## HfO₃ (hafnium oxide) in Cmcm, orthorhombic, +0.5% biaxial strain in the (010) plane
MS0 results
remark: doubtful
orientationally averaged effective hole mass (harmonic average): 3.503 m₀

## Na₂MgTiS₄ (sodium magnesium titanium sulfide) in I-42m, tetragonal
PET-MAD-S 1.6+D3(BJ) (machine-learned potential) results
cell volume per atom: 20.1 Å³ per atom

## Na₂LiSbS₄ in I-4, tetragonal, on the lattice of Na2LiSbSe4
TASK results
theoretical energy gap: 2.98 eV

## LiNa₂F₆ (lithium sodium fluoride) in P321, trigonal
TPSS results
density of electronic states g(E) within roughly 0.2 eV on either side of the Fermi level: 1.723 states/eV per atom

## Sn₄C₂TeSe in P-6m2, hexagonal
r2SCAN results
density of electronic states g(E) within roughly 0.2 eV on either side of the Fermi level: 0.395 states/eV per atom
isotropic shear modulus μ (Hill approximation): 33.82 GPa
E_VRH: 89.18 GPa
single-crystal elastic constant C11: 114.1 GPa
single-crystal elastic constant C12: 59.66 GPa
single-crystal elastic constant C13: 64.15 GPa

## Sr4OSe3 in P4/mmm
PBEsol results
orientationally averaged effective hole mass (harmonic average): 0.452 m₀

## Ge4SiC3 in R3m
LAK results
density of electronic states g(E) within roughly 0.2 eV on either side of the Fermi level: 0.238 states/eV per atom

## W₂SSe₂Te in P3m1, trigonal, -0.8% biaxial strain in the (0001) plane
rev-vdW-DF2 results
theoretical energy gap: 0.74 eV

## hexagonal ZnTe in P6₃mc, hexagonal
rMGGAC results
orientationally averaged effective hole mass (harmonic average): 0.323 m₀
measured: ZnTe (F-43m): hole mass = 0.6 m_e (300 K)

## Ca₂YSe₃ (calcium yttrium selenide) in P-3m1, trigonal
PBEsol results
density of electronic states g(E) within roughly 0.2 eV on either side of the Fermi level: 0.234 states/eV per atom
isotropic shear modulus μ (Hill approximation): 39.78 GPa
E_VRH: 98.37 GPa
single-crystal elastic constant C11: 112.8 GPa
single-crystal elastic constant C12: 30.69 GPa
single-crystal elastic constant C13: 42.98 GPa

## Na4Li4HfSnO8 in P-1
r2SCAN results
formation enthalpy: -2.28 eV per atom

## PdSi₂ (palladium silicide) in C2/m, monoclinic
HSE03 results
density of electronic states g(E) within roughly 0.2 eV on either side of the Fermi level: 0.227 states/eV per atom

## Sr₂HfBiO₆ (strontium hafnium bismuth oxide) in P2₁/c, monoclinic
PBEsol results
a-axis lattice constant: 5.839 Å
b-axis lattice constant: 5.965 Å
length of lattice vector c: 10.15 Å
calculated density: 7.558 g/cm^3
average nearest-neighbor distance: 2.178 Å
interaxial angle β in the conventional cell: 125.0 °

## LaZn2GaAl in Imm2
r2SCAN results
longest center-to-vertex distance in the Al coordination polyhedron: 2.608 Å

## KRb₅Au₂Br₄ (potassium rubidium gold bromide) in C2/m, monoclinic
PET-MAD-S 1.6 (machine-learned potential) results
formation enthalpy: -1.46 eV per atom

## intermetallic MnPt₂Ni₃ in Pmmm, orthorhombic, at 4 GPa
LDA results
density of electronic states g(E) within roughly 0.2 eV on either side of the Fermi level: 1.706 states/eV per atom
spin polarization near EF: 9.33 %
largest single-site spin moment (m_max): 2.947 μB

## Hf₂RuGe₂ (hafnium ruthenium germanide) in P4/mbm, tetragonal
LDA (VWN) results
density of electronic states g(E) within roughly 0.2 eV on either side of the Fermi level: 0.314 states/eV per atom

## intermetallic Pd₄Ag₂ZnCd in P4/mmm, tetragonal
HSE06 results
cell volume per atom: 16.0 Å³ per atom

## Ba₃RuO₅ (barium ruthenium oxide) in Immm, orthorhombic
r2SCAN results
density of electronic states g(E) within roughly 0.2 eV on either side of the Fermi level: 0.220 states/eV per atom
spin polarization near EF: -94.91 %
largest single-site spin moment (m_max): 1.426 μB

## ordered LaSe₀.₈S₀.₂ in I4/mmm, tetragonal
PBEsol results
cell volume per atom: 26.7 Å³ per atom

## SrMg₂P₂O₈ in R3m, rhombohedral
RPA@r2SCAN results
formation enthalpy: -2.76 eV per atom

## V₃PtN (vanadium platinum nitride) in Pm-3m, cubic
RPA@r2SCAN results
remark: doubtful: it includes the strain energy of another functional's geometry
formation enthalpy: -0.83 eV per atom

## Al2B3N4As in Imm2
r2SCAN+D3(BJ) results
a-axis lattice constant: 2.659 Å
b-axis lattice constant: 2.785 Å
length of lattice vector c: 27.23 Å
calculated density: 3.581 g/cm^3
average nearest-neighbor distance: 1.691 Å

## intermetallic SrCd₃Al₂ in P6/mmm, hexagonal, on the lattice of SrAg3Al2
PBEsol results
single-crystal elastic constant C33: 179.8 GPa
single-crystal elastic constant C44: 42.08 GPa
ν (Hill average): 0.298
polycrystalline longitudinal sound velocity: 4.760 km/s
isotropic aggregate VS: 2.551 km/s
θD^el: 311.8 K

## NiSi (nickel silicide) in P4/mmm, tetragonal
PBEsol results
cell volume per atom: 11.0 Å³ per atom
measured: NiSi (Pnma): volume = 12.09 Å³/atom (diffraction)

## ordered inverse spinel Zn₂TiO₄
MACE-MPA-0 (machine-learned potential) results
formation enthalpy: -2.25 eV per atom
measured: formation enthalpy = -1649.8 kJ/mol (tetragonal, 298 K)

## intermetallic NbSn₂ in Fddd, orthorhombic, +0.8% biaxial strain in the (001) plane
PET-OMat-S (machine-learned potential) results
strain-induced change in total energy: 1.748 meV per atom
⟨σ∥⟩ (tension positive): 1.497 GPa

## GaAl₄N₂P₃ in I-4m2, tetragonal, -0.5% uniaxial strain along [001]
HSE06 results
theoretical minimum direct band gap: 0.633 eV
strain-induced change in total energy: 0.100 meV per atom
σ (uniaxial, tension positive): -0.442 GPa

## SnPb₅S₆ (tin lead sulfide) in P2/m, monoclinic
PET-OMat-S (machine-learned potential) results
cell volume per atom: 26.7 Å³ per atom

## A15 V₃Pd, +2.25% shear strain between [001] and [110]
r2SCAN results
density of electronic states g(E) within roughly 0.2 eV on either side of the Fermi level: 1.498 states/eV per atom
strain-induced change in total energy: 1.461 meV per atom
stress in shear: 1.560 GPa

## ordered SrTe₀.₇₅S₀.₂₅ in Pm-3m, cubic, +2% uniaxial strain along [001], other dimensions held
PBEsol+D3(BJ) results
theoretical minimum direct band gap: 1.773 eV

## CsPo in Pbam, orthorhombic, +3% biaxial strain in the (001) plane, other dimensions held
DD-r2SCANH results
theoretical energy gap: 1.66 eV